First-principles data

compound; symmetry; system; measured; method; result
Zn4CdMgO6; P3m1, #156; neutral Zn monovacancy (site 1 of 4), 36-site supercell, all Δμ = 0 relative to the elemental phases; -; PBE; E_f 5.2 eV
AgMg; R-3m, #166; -; AgMg (Pm-3m): volume = 18.00 Å³/atom (diffraction); PET-MAD-S 1.6 (machine-learned potential); V/N 18 Å³/atom